Computed values

1. ordered K<sub>0.5</sub>Na<sub>1.5</sub>Ga<sub>3</sub> (space group #107): PET-MAD-S 1.6 (machine-learned potential) volume per atom 24 Å³ per atom
2. (010)-oriented Ni<sub>2</sub>AuAg surface (space group #12), 5.5 Å film: DFT-PBE average distance from each atom to its closest neighbor 2.518 Å, z<sub>max</sub> − z<sub>min</sub> of the slab's atomic positions 4.507 Å, separation of the closest pair of atoms 2.430 Å
3. BaAgAs (space group P63/mmc), (11-20) surface, 11.4 Å film: DFT-r2SCAN theoretical energy band gap 0.3 eV
4. ordered Ge<sub>0.25</sub>Si<sub>0.75</sub> (space group #148): DFT-r2SCAN electronic density of states near the Fermi level (within about 0.4 eV) 0.100 states/eV per atom
5. Zr<sub>4</sub>VC<sub>5</sub> (space group #166), B incorporated on the C sublattice (B<sub>C</sub>) (site 2 of 3), 6.67% B: vdW-DF electronic density of states near the Fermi level (within about 0.4 eV) 0.320 states/eV per atom
6. Li<sub>2</sub>LuIn (space group #225), neutral In-on-Li antisite (InLi), 32-atom cell, from the pure elements: MACE-MPA-0 (machine-learned potential) defect formation energy -0.1 eV
7. ordered W<sub>0.25</sub>Mo<sub>0.75</sub>SeS<sub>0.5</sub>Te<sub>0.5</sub> (space group #6): GW (G0W0@PBE) theoretical energy band gap 1.0 eV
8. ScGeBi<sub>3</sub>Te<sub>7</sub> (space group #156), neutral Te vacancy (VTe) (site 4 of 7), 36-atom cell, from the pure elements: SevenNet-0 (machine-learned potential) (remark: doubtful: it includes the strain energy of another functional's geometry) defect formation energy 1.2 eV
9. (100)-oriented In<sub>2</sub>GaAs<sub>3</sub> surface (space group #44), 6.4 Å film: DFT-PBE E<sub>vac</sub> − E<sub>CBM</sub> 4.4 eV
10. (11-20)-oriented ordered Hg<sub>0.4</sub>Zn<sub>0.6</sub>S surface (space group #160), 5.9 Å film: HSEsol theoretical smallest direct gap 2.720 eV
11. ZrTiSi2 (space group Pmn21), (100) surface, 5.6 Å film: DFT-PBEsol surface energy 2.1 J/m^2
12. Y<sub>2</sub>AuCuSb<sub>4</sub> (space group #115), neutral Cu-on-Y antisite (CuY), 32-atom cell, from the pure elements: DFT-PBEsol defect formation energy 3.9 eV
13. marcasite-type OsAs<sub>2</sub>, Ge incorporated on the As sublattice (GeAs), 1 in 16: PET-OMat-S+D3(BJ) (machine-learned potential) substitutional energy 0.5 eV
14. Bi2InSb3Te9 (space group Cm), sheet, 2 layers: PBE+D3(BJ) energy of cleavage 0.5 J/m^2
15. Rb3Cr2Cl9 (space group P63/mmc), neutral Cr interstitial, 28-atom cell, from the pure elements: PET-OMat-S (machine-learned potential) defect formation energy 0.8 eV
16. InGaTe2 (space group R-3m), neutral Ga-on-Te antisite, 28-atom cell, from the pure elements: DFT (LDA) (remark: doubtful: it includes the strain energy of another functional's geometry) defect formation energy 1.0 eV
17. (010)-oriented BaAg<sub>2</sub>SnSe<sub>4</sub> surface (space group #23), 11.6 Å film: DFT-PBE average distance from each atom to its closest neighbor 2.652 Å, z<sub>max</sub> − z<sub>min</sub> of the slab's atomic positions 10.88 Å, separation of the closest pair of atoms 2.535 Å
18. K4ZnP2 (space group R-3m): HSE06@PBE theoretical smallest direct gap 1.764 eV
19. TaNbC2 (space group P-6m2), neutral Ta-on-Nb antisite, 32-atom cell: DFT-PBE (remark: doubtful: the k-mesh, or the interpolation on it, may be too coarse) electronic density of states near the Fermi level (within about 0.4 eV) 0.383 states/eV per atom
20. Sr3CaHF7 (space group Amm2), neutral F vacancy (site 4 of 5), 24-atom cell, from the pure elements: PW91 (remark: doubtful: it includes the strain energy of another functional's geometry) defect formation energy 6.5 eV
21. Fe<sub>4</sub>CoPtNi<sub>2</sub> (space group #123), Ga incorporated on the Ni sublattice (GaNi) (next to 8 Fe and 4 Pt), 1 in 8: DFT-r2SCAN (remark: doubtful: it includes the strain energy of another functional's geometry) substitutional energy -0.3 eV
22. CoNiSn4 (space group P4/mmm): DFT-PBEsol lattice parameter along the a axis 4.348 Å, unit-cell edge length c 6.133 Å
23. HfC (space group #186), P incorporated on the C sublattice (PC) (site 2 of 2), 1 in 16: PET-OMat-S (machine-learned potential) (remark: doubtful: it relaxed to a cell whose proportions differ from the given one's by over 8%) substitutional energy -0.1 eV
24. (101)-oriented PtS surface (space group #131), 12.2 Å film: PBE0@PBE E<sub>vac</sub> − E<sub>CBM</sub> 4.6 eV
25. ordered W<sub>0.5</sub>Mo<sub>0.5</sub>O<sub>3</sub> (space group #6), Ta incorporated on the W sublattice (TaW), 1 in 4: rev-vdW-DF2 lattice parameter along the a axis 3.864 Å, b-axis lattice constant 3.750 Å, unit-cell edge length c 7.274 Å, doped-site bond distance d<sub>avg</sub>, averaged over the 5 nearest neighbours 1.950 Å, atomic volume change ΔΩ/Ω<sub>0</sub> 0.505 %
26. MnCoAl<sub>2</sub> (space group #123): DFT-r2SCAN magnetic moment 0.6 μB/atom
27. TaW<sub>3</sub>Si<sub>8</sub> (space group #69), neutral Si vacancy (VSi) (next to 5 Si, 2 Ta and 3 W), 24-atom cell, from the pure elements: PET-OMAD-S (machine-learned potential) defect formation energy 2.5 eV
28. Ta<sub>3</sub>MoSe<sub>5</sub>S<sub>3</sub>, atomically thin sheet: DFT-PBE work function Φ 5.5 eV
29. ordered MoS<sub>1.75</sub>Te<sub>0.25</sub> (space group #6), Re incorporated on the Mo sublattice (ReMo) (site 3 of 4), 25% Re: PBE+D3(BJ) lattice parameter along the a axis 5.502 Å, b-axis lattice constant 3.154 Å, unit-cell edge length c 12.43 Å, doped-site bond distance d<sub>avg</sub>, averaged over the 6 nearest neighbours 2.498 Å, atomic volume change ΔΩ/Ω<sub>0</sub> -1.009 %
30. ordered Ga<sub>0.2</sub>Al<sub>0.8</sub>As<sub>0.8</sub>Sb<sub>0.2</sub> (space group #160): r2SCAN+D3(BJ)-ATM formation energy per atom -0.5 eV atom⁻¹
31. (100)-oriented ordered W<sub>0.5</sub>Mo<sub>0.5</sub>Si<sub>2</sub> surface (space group #65), 6.8 Å film: DFT-PBE electronic density of states near the Fermi level (within about 0.2 eV) 0.661 states/eV per atom
32. vulcanite (CuTe): PW91 (remark: doubtful: it includes the strain energy of another functional's geometry) formation energy per atom 0.0 eV atom⁻¹; vs measured: formation enthalpy = -23.19 kJ/mol (powder, 298 K, high-speed emf)